Simulation summary

Experiment gives WSi2 (I4/mmm) a work function of 4.7 eV (approximate mid-value of reported values). We ran PW91 on the (0001) surface of hexagonal WSi2 (space group P6222) (11.1 Å film) and found that its work function is 4.37 eV. When a (10-10)-oriented surface of wurtzite cadmium oxide (15.7 Å film) is calculated with HSE06, the electron affinity is 5.20 eV. When a (110)-oriented surface of tetragonal ordered Ti0.5Zr0.5N (space group P4/mmm) (4.4 Å film) is calculated with r2SCAN, the work function is 2.47 eV. We ran PET-OMat-S (machine-learned potential) on orthorhombic Pt3 Si2 (space group Cmcm) and found that its Debye temperature ΘD from the average sound velocity is 304.1 K. When tetragonal C1 Pb3 Si2 (space group I-4m2) is calculated with MACE-MPA-0 (machine-learned potential), the cell volume per atom is 25.8 Å3/atom. When tetragonal ordered TlInI0.75Cl0.25Br (space group I4mm) is calculated with LDA, the cell volume per atom is 30.2 Å3/atom. We ran PET-MAD-S 1.6 (machine-learned potential) on a neutral nitrogen vacancy (site 1 of 3) in trigonal C1 Mo2 N3 Ta2 (space group P3m1) (32-atom cell, from the pure elements) and found that its formation energy is 1.67 eV. We ran LAK on a (11-20)-oriented surface of rhombohedral As1 Cl1 Mg2 (space group R3m) (10.9 Å film) and found that its theoretical Eg (direct) is 1.389 eV. When TiSnSi8C10 (space group Pm) is calculated with GFN1-xTB (tight binding), the theoretical energy gap is 0.71 eV. When a (11-20)-oriented surface of hexagonal titanium monosulfide (TiS) (space group P-6m2) (11.3 Å film) is calculated with PBEsol, the work function is 3.61 eV. When a mercury dopant on a silver site (next to 3 Br and 3 Cl) in trigonal Ag3 Br2 Cl1 (space group P-3m1) (1 in 12) is calculated with r2SCAN (remark: doubtful), the net μ_spin per cell is 0.111 μ_B and the maximum atom-resolved spin moment is 0.037 μ_B. When the (110) surface of PbBi (space group P4/mmm) (5.0 Å film) is calculated with PBE, the electronic density of states near the Fermi level (within about 0.2 eV) is 0.487 states/eV per atom. We ran rigid-ion Morse (force field) on a (100)-oriented surface of monoclinic ordered Mg0.2Zn0.8O (space group C2/m) (13.0 Å film) and found that its E_surf is 2.73 J/m². We ran LAK on HfWN2 (space group P-6m2) and found that its electronic density of states near the Fermi level (within about 0.4 eV) is 0.145 states/eV per atom. We ran PBE on a (110)-oriented surface of B2 HfCo (space group Pm-3m) (8.9 Å film) and found that its work function is 3.93 eV. We ran LDA on Cu2InGaW4O16 (space group C2) (remark: doubtful: it includes the strain energy of another functional's geometry) and found that its mixing enthalpy with respect to C2/c CuInW2O8 and C2/c CuGaW2O8 is 8.496 meV per atom. When monoclinic Co1 Ge1 Ir1 Si1 (space group P21) is calculated with PBE, the cell volume per atom is 13.1 Å3/atom. We ran PBEsol on a neutral zirconium-on-hafnium antisite defect (site 2 of 2) in rhombohedral ordered Hf0.8Zr0.2C (space group R-3m) (30-atom cell) and found that its electronic density of states near the Fermi level (within about 0.4 eV) is 0.150 states/eV per atom. We ran r2SCAN+D3(BJ)-ATM on monoclinic ordered GaTe0.25Se0.5S0.25 (space group Cm) and found that its E_form is -0.62 eV/atom. As measured, Ga0.25Al0.75N (alloy, wurtzite, P63mc) has a band gap of 5.25 eV (film, 300 K, deep-UV photoluminescence). We ran LDA on tetragonal ordered Ga0.25Al0.75N (space group P-42m) (under -3% of biaxial strain in the (001) plane) and found that its theoretical largest gap near EF is 3.191 eV and its theoretical gap between the highest occupied and lowest unoccupied levels is 3.191 eV. We ran PBE+D3(BJ) on an isolated sheet of rhombohedral Bi1 Sb1 Se1 Te2 (space group R3m) (3 layers) (remark: doubtful) and found that its VBM depth below vacuum is 4.93 eV. We ran HSE03 on MgCdAl2In2S8 (space group Imm2) (remark: doubtful: it includes the strain energy of another functional's geometry) and found that its mixing enthalpy with respect to F-43m MgCdIn4S8 and F-43m MgCdAl4S8 is 17.84 meV per atom. When rhombohedral Al2 Ga1 O6 Ti1 (space group R3) is calculated with PBEsol, the cell volume per atom is 9.4 Å3/atom. We ran PBEsol on a (11-20)-oriented surface of rhombohedral Cd1 Pb1 Se1 Te1 (space group R3m) (4.3 Å film) and found that its average distance from each atom to its closest neighbor is 2.685 Å, its height difference between the highest and lowest nuclei in the film is 2.675 Å and its minimum nearest-neighbour distance is 2.599 Å.